Calculated properties

r²SCAN+rVV10 gives Fm-3m Au(111) on R-3c NdAlO3(11-20) a smallest cross-interface atomic separation of 2.36 angstrom and an interface dipole of 0.725 eV.
r²SCAN+rVV10 gives the titanium(0001)/Sr-terminated strontium hafnate (101) interface (remark: this method failed a lab check: a work of adhesion's change between two substrates) a W_sep of 1.63 J/m², a Wad (capped at 2γ_metal) of 1.63 J/m² and a wetting angle of 109 deg.
r²SCAN+rVV10 with HSE06 band edges gives P-3m1 MgCl2(0001) on Pnma Rb2ZnCl4(001) a barrier height for holes going from MgCl2 to Rb2ZnCl4 of -1.60 eV and a barrier height for electrons going from Rb2ZnCl4 to MgCl2 of -0.560 eV.
r²SCAN+rVV10 gives Ta4CN [P312] a magnetic moment of 0.00 μ_B/atom.
r²SCAN+rVV10 predicts that aluminum(110) (Fm-3m)/magnesium boron nitride (10-10) (P63/mmc) (remark: this method failed a lab check: work of separation) has a W_sep of 1.21 J/m².
DFT (r2SCAN) predicts that YRu4Si2 [P42/mnm] (partner: sapphire(0001)) has a r2SCAN-calculated adhesion work of the interface with (0001) sapphire of 1.73 J/m².
r²SCAN+rVV10 gives tantalum disulfide (0001) (P63/mmc)/NbIr3(100) (Pm-3m), lattice match 2 a W_sep of 2.76 J/m², a smallest cross-interface atomic separation of 2.26 angstrom and a work function of TaS2 minus that of NbIr3 of 0.980 eV.
r²SCAN+rVV10 with HSE06 band edges predicts that a film of magnesium bromide (0001) (P-3m1) on beryllium selenide (110) (F-43m) has a barrier height for holes going from MgBr2 to BeSe of -1.50 eV and a barrier height for electrons going from BeSe to MgBr2 of 0.622 eV.
r²SCAN+rVV10 gives strontium oxide (100) (Fm-3m)/La3TaO7(001) (Cmcm) a W_sep of 1.73 J/m² and a smallest cross-interface atomic separation of 2.03 angstrom.
r²SCAN+rVV10 predicts that strontium dialuminate (001) (C2/c)/zinc orthostannate (100) (Imma) [spinel (110)] has a W_sep of 1.84 J/m², a smallest cross-interface atomic separation of 1.74 angstrom and an interface dipole of -0.270 eV.
r²SCAN+rVV10 gives two-layer Al2Si2O5(OH)4 (bulk space group 1) a spacing between the closest atomic planes of the two layers of 1.69 angstrom.
r²SCAN+rVV10 predicts that TbHg(100) (Pm-3m)/calcium sulfide (100) (Fm-3m) has a smallest cross-interface atomic separation of 2.83 angstrom and an interface dipole of 1.16 eV.
r²SCAN+rVV10 predicts that strontium hafnate (001) (Pnma)/strontium titanate (110) (Pm-3m), lattice match 2 has a W_sep of 3.25 J/m², a smallest cross-interface atomic separation of 1.94 angstrom and an interface dipole of 0.319 eV.
r²SCAN+rVV10 with HSE06 band edges predicts that a film of gallium nitride (10-10) (P63mc) on Ba2ZrS4(001) (I4/mmm) has a barrier height for holes going from GaN to Ba2ZrS4 of 0.255 eV and a barrier height for electrons going from Ba2ZrS4 to GaN of 2.09 eV.
r²SCAN+rVV10 with HSE06 band edges gives a film of beryllium oxide (0001)A (P63mc) on molybdenum disulfide (0001) (R3m) a barrier height for holes going from BeO to MoS2 of -1.87 eV and a barrier height for electrons going from MoS2 to BeO of 6.32 eV.
r²SCAN+rVV10 gives molybdenum diselenide (0001) (P63/mmc)/scandium phosphate (100) (I41/amd) a W_sep of 0.341 J/m², a smallest cross-interface atomic separation of 3.08 angstrom and an interface dipole of -0.134 eV.
DFT (r2SCAN) gives YNi2Si2 [Pbcm] a heat of formation of -0.66 eV atom⁻¹.
r²SCAN+rVV10 with HSE06 band edges predicts that a film of magnesium oxide (100) (Fm-3m) on iron trigallide (001) (P42/mnm), lattice match 3 has a barrier height for holes going from MgO to FeGa3 of -3.39 eV and a barrier height for electrons going from FeGa3 to MgO of 2.38 eV.
DFT (r2SCAN) predicts that YScO3 [R3c] has a calculated Eg^dir of 5.15 eV.
r²SCAN+rVV10 with HSE06 band edges gives R-3 CaPdF6(11-20) on Fm-3m PbS(100) a barrier height for holes going from CaPdF6 to PbS of -4.05 eV and a barrier height for electrons going from PbS to CaPdF6 of -0.0553 eV.
r²SCAN+rVV10 gives calcium selenide (100) (Fm-3m)/cuprous chromite (1-102) (R-3m) a W_sep of 0.637 J/m², a smallest cross-interface atomic separation of 2.60 angstrom and an interface dipole of -0.439 eV.
QSGW predicts that columbite-type SnO2 has a calculated E_gap of 4.79 eV. Experiment gives SnO2 (Pbcn) a band gap of 3.74 eV (film, optical transmission).
r²SCAN+rVV10 gives Fm-3m NaCl(110) on Fd-3m La2Hf2O7(110) a W_sep of 0.556 J/m², a smallest cross-interface atomic separation of 2.28 angstrom and an interface dipole of 0.521 eV.
r²SCAN+rVV10 gives cadmium fluoride (111) (Fm-3m)/calcium orthostannate (010) (Pbam) a W_sep of 1.40 J/m², a smallest cross-interface atomic separation of 2.20 angstrom and an interface dipole of 1.59 eV.
r²SCAN+rVV10 with HSE06 band edges predicts that a film of calcium fluoride (110) (Fm-3m) on silica(10-10) (P3221) has a barrier height for holes going from CaF2 to SiO2 of -1.92 eV and a barrier height for electrons going from SiO2 to CaF2 of -0.295 eV.
DFT (PBEsol) predicts that Sc6Mg2O [Fm-3m] has an incompressibility of 66 GPa.
DFT (PBEsol) predicts that PrRh4Ga [P6/mmm] (remark: 4f moments left out) has a magnetic moment of 0.00 μ_B/atom.
r²SCAN+rVV10 with HSE06 band edges gives a film of strontium dialuminate (100) (C2/c) on indium monoselenide (0001) (P63/mmc) a barrier height for holes going from SrAl4O7 to InSe of -0.784 eV and a barrier height for electrons going from InSe to SrAl4O7 of 3.69 eV.
r²SCAN+rVV10 gives magnesium fluoride (101) (P42/mnm)/tin dioxide (100) (P42/mnm), lattice match 3 a W_sep of 1.46 J/m², a smallest cross-interface atomic separation of 1.99 angstrom and an interface dipole of -1.14 eV.
r²SCAN+rVV10 with HSE06 band edges predicts that the Ta2AlC(0001) (P63/mmc)/gallium nitride (0001)B (P63mc) contact, lattice match 3 (remark: this method failed a lab check: a barrier's change between two metals on one substrate) has a ΦBn of 0.188 eV and a ΦBp of 3.01 eV.
r²SCAN+rVV10 with HSE06 band edges predicts that a film of neodymium oxide (0001) (P-3m1) on bismuth oxyselenide (101) (I4/mmm) (remark: 4f levels left out) has a barrier height for holes going from Nd2O3 to Bi2O2Se of -1.04 eV and a barrier height for electrons going from Bi2O2Se to Nd2O3 of 3.28 eV.
r²SCAN with HSE06 band edges gives gallium phosphide (110) with an erbium overlayer (remark: this method failed a lab check: a barrier's change between two contacts on one III–V crystal; this method failed a lab check: a barrier's change between two nitrides or other such compounds on Si or Ge; 4f levels left out) a ΦBn of 1.00 eV and a ΦBp of 1.23 eV.